DFT results

Ni2 Pt1 in I4/mmm, no. 139, -1.6% strain applied along the [110] axis by GGA-PBE -> net magnetization 0.5 μB per atom
Nb3 O8 V1 in P2/m, no. 10 by GGA-PBE -> net magnetization 0.2 μB per atom
Co6Pd in P-3m1, +1.5% biaxial strain in the (0001) plane by GGA-PBEsol (remark: doubtful) -> net magnetization 1.4 μB per atom
Cr2O3 in R-3c, +2.25% uniaxial strain along [11-20] by r2SCAN meta-GGA -> net magnetization 0.0 μB per atom
Cr5 O15 Sr6 in C2, no. 5 by PBE+U -> net magnetization 0.5 μB per atom
Er1 Ga3 in Pm$\bar{3}$m, no. 221, P = 15 GPa by GGA-PBE (remark: doubtful: the run may have ended in a false, metastable or unconverged electronic or spin state) -> net magnetization 0.6 μB per atom
cubic Laves phase HfCo$_{2}$, under uniaxial strain of +3% in the [001] direction, other dimensions fixed by GGA-PBE -> net magnetization 0.5 μB per atom
Fe3 O6 S1 in R3, no. 146 by rSCAN (remark: doubtful: the smearing may have much effect on the result) -> net magnetization 0.4 μB per atom
BaMnPb2 in I4/mmm by GGA-PBEsol (remark: not the ground state) -> net magnetization 1.0 μB per atom
Sr2TiMnO6 in Fm-3m by PBEsol+U (remark: not the ground state) -> net magnetization 0.3 μB per atom
Co2 Mn1 Ru1 Sn2 in P$\bar{3}$m1, no. 164, lattice fixed to that of MnRuCo$_{2}$Ge$_{2}$ by DFT-LDA -> net magnetization 0.8 μB per atom
Co3 Ni2 Pd1 in P$\bar{3}$m1, no. 164 by PW91 -> net magnetization 1.1 μB per atom
Ca1 O4 Sr1 V1 in I4mm, no. 107, -2.4% strain applied along the [001] axis by revPBE -> net magnetization 0.1 μB per atom
GdNi5 in P6/mmm, +1.5% uniaxial strain along [11-20] by LDA+U -> net magnetization 1.0 μB per atom [experiment: unstrained GdNi5 (P6/mmm): saturation moment per atom = 1.128 μB (polycrystal, 4.2 K, magnetization saturated at 9 T)]
F5 In1 Ni1 in Cmcm, no. 63 by r2SCAN meta-GGA -> net magnetization 0.0 μB per atom
CuAu-I-type MnPd by GGA-PBE -> net magnetization 0.0 μB per atom